DFT results

gamma-AlTi by DFT-PBE => volume 16.2 Å³/atom
Ti (space group Fm-3m) by DFT-PBE => volume 17.3 Å³/atom; vs experimental value: Ti (P63/mmc): volume 17.64 Å³/atom (diffraction)
zinc-blende CdSe (space group F-43m) by PBE+D3(BJ)+SOC => volume 28.7 Å³/atom; vs experimental value: CdSe (P63mc): volume 28.05 Å³/atom (diffraction)
wurtzite BAs (space group P63mc) by revPBE+D3(BJ) => volume 13.4 Å³/atom; vs experimental value: BAs (F-43m): volume 13.63 Å³/atom (diffraction)
L12 Pd3Ti by SevenNet-0 (machine-learned potential) => volume 15.2 Å³/atom; vs experimental value: volume 13.94 Å³/atom (diffraction)
hexagonal Pt5Ca (space group P6/mmm) by revPBE => volume 18.8 Å³/atom
defect chalcopyrite Ga2ZnTe4 (space group I-4) by DFT-PBEsol => volume 29.6 Å³/atom
cubic WTa7 (space group Im-3m) by PET-OMAD-S (machine-learned potential) => volume 17.3 Å³/atom
AlB2-type ZrB2 by DFT-r2SCAN => volume 10.3 Å³/atom; vs experimental value: volume 10.18 Å³/atom (diffraction)
Heusler AlRu2Nb by DFT-PBEsol => volume 14.3 Å³/atom; vs experimental value: volume 14.43 Å³/atom (diffraction)
tetragonal MoVN (space group I41md) by optB88-vdW => volume 11.3 Å³/atom
wurtzite ZnS, at a pressure of 5 GPa by PET-OMAD-S (machine-learned potential) => volume 18.2 Å³/atom; vs experimental value: ZnS (P63mc) at ambient pressure: volume 19.81 Å³/atom (diffraction)
rock salt SrSe by DFT-PBE => volume 31.2 Å³/atom; vs experimental value: volume 30.23 Å³/atom (diffraction)
orthorhombic ordered KMgSb0.5P0.5 (space group Imma) by PET-OMAD-S (machine-learned potential) => volume 28.1 Å³/atom
Mg3NF3 (space group Pm-3m), -1.2% biaxial strain in the (111) plane by DFT (LDA) => volume 10.1 Å³/atom; vs experimental value: unstrained Mg3NF3 (Pm-3m): volume 10.71 Å³/atom (diffraction)
trigonal AlBP2 (space group P3m1), uniaxial strain ε = +3% along [1-100] by DFT-PBE => volume 16.5 Å³/atom
trigonal SnGaSrH (space group P3m1), biaxial ε∥ = +1.6%, (0001) plane by PBE+D3(BJ) => volume 22.2 Å³/atom; vs experimental value: unstrained SnGaSrH (P3m1): volume 22.59 Å³/atom (diffraction)
rutile GeO2 (space group P42/mnm), biaxial ε∥ = -2.4%, (001) plane by CHGNet 0.3.0 (machine-learned potential) => volume 9.5 Å³/atom; vs experimental value: unstrained GeO2 (P42/mnm): volume 9.26 Å³/atom (diffraction)
Pt (space group Fm-3m) by GFN1-xTB (tight binding) => volume 17.3 Å³/atom; vs experimental value: volume 15.09 Å³/atom (diffraction)
body-centered cubic Nb by GFN1-xTB (tight binding) => volume 19.1 Å³/atom; vs experimental value: volume 18.07 Å³/atom (diffraction)
B2 CuPd, biaxial ε∥ = +2.4%, (001) plane by SevenNet-0 (machine-learned potential) => volume 13.8 Å³/atom; vs experimental value: unstrained CuPd (Pm-3m): volume 13.34 Å³/atom (diffraction)
tetragonal Nb2Si2C3 (space group I4/mmm) by SevenNet-0 (machine-learned potential) => volume 11.6 Å³/atom
tetragonal Mo2CaAs2 (space group I4/mmm) by vdW-DF => volume 21.2 Å³/atom
rhombohedral AgLi (space group R-3m) by PBE+D4 => volume 15.3 Å³/atom; vs experimental value: AgLi (Pm-3m): volume 15.90 Å³/atom (diffraction)
tetragonal TlInSe2 (space group I4/mcm) by DFT-PBEsol => volume 27.2 Å³/atom; vs experimental value: volume 27.90 Å³/atom (diffraction)
alpha-Sn, at a pressure of 6 GPa by PET-OMat-S (machine-learned potential) => volume 32.4 Å³/atom; vs experimental value: Sn (Fd-3m) at ambient pressure: volume 34.19 Å³/atom (diffraction)
CsCl-type RuZr, biaxial ε∥ = +1.5%, (001) plane by WC => volume 17.4 Å³/atom; vs experimental value: unstrained RuZr (Pm-3m): volume 17.21 Å³/atom (diffraction)
AgCuAl2 (space group Fm-3m) by DFT (LDA) => volume 14.1 Å³/atom
cubic AuAg3Mg4 (space group Im-3m) by PET-OMAD-S (machine-learned potential) => volume 17.5 Å³/atom
tetragonal RhLaSi3 (space group I4mm) by DFT-PBEsol => volume 17.6 Å³/atom
calcite-type MgCO3, at a pressure of 3 GPa by PET-MAD-S 1.6 (machine-learned potential) => volume 9.0 Å³/atom; vs experimental value: MgCO3 (R-3c) at ambient pressure: volume 9.32 Å³/atom (diffraction)
cubic ZrB by DFT (LDA) => volume 14.0 Å³/atom